First-principles data

With DFT (r2SCAN), we obtain for Heusler Fe2VGe an average volume per atom of 11.9 Å³/atom.
Experiment gives YNbO4 (C2/c) a volume of 12.22 Å³/atom (diffraction). With r2SCAN+U, we obtain for fergusonite yttrium orthoniobate (C2/c, No. 15) an average volume per atom of 12.3 Å³/atom.
Calculations on Y5O4F7 (Aem2, No. 39) with r2SCAN0 yield an average volume per atom of 12.9 Å³/atom.
With r2SCAN+U, we obtain for LiCo2TeO6 (Fdd2, No. 43) an average volume per atom of 10.7 Å³/atom.
Calculations on CsKTeI4 (P-1) with DFT (r2SCAN) yield an average volume per atom of 50.9 Å³/atom.
With DFT (PBE), we obtain for NbMn2As (Fm-3m, No. 225) an average volume per atom of 13.0 Å³/atom.
Calculations on Hf5Ti5Ni4Os6 (Pmm2, No. 25) with DFT (r2SCAN) yield an average volume per atom of 15.5 Å³/atom.
As measured, AlMoO(PO4)2 (P4/ncc) has a volume of 12.96 Å³/atom (diffraction). Calculations on AlMoO(PO4)2 (I4cm, No. 108) with r2SCAN+U yield an average volume per atom of 13.2 Å³/atom.
Calculations on Li3Ta4S8 (P-3m1) with DFT (r2SCAN) yield an average volume per atom of 16.6 Å³/atom.
Measurements on CuCl2 (C2/m) find a volume of 21.92 Å³/atom (diffraction). Calculations on tolbachite (copper dichloride) with r2SCAN+D4 yield an average volume per atom of 21.6 Å³/atom.
With DFT (PBE), we obtain for Mn3NiP4 (Pm, No. 6) an average volume per atom of 11.6 Å³/atom.
Calculations on Li5NBr2 (P4/mmm, No. 123) with DFT (PBE) yield an average volume per atom of 20.7 Å³/atom.